K2AlF5·H2O (Cmcm): calculated and measured properties

### Volume
| source | value | notes |
|---|---|---|
| r²SCAN | 12.3 Å³/atom | calculated |
| lab | 12.71 Å³/atom | diffraction |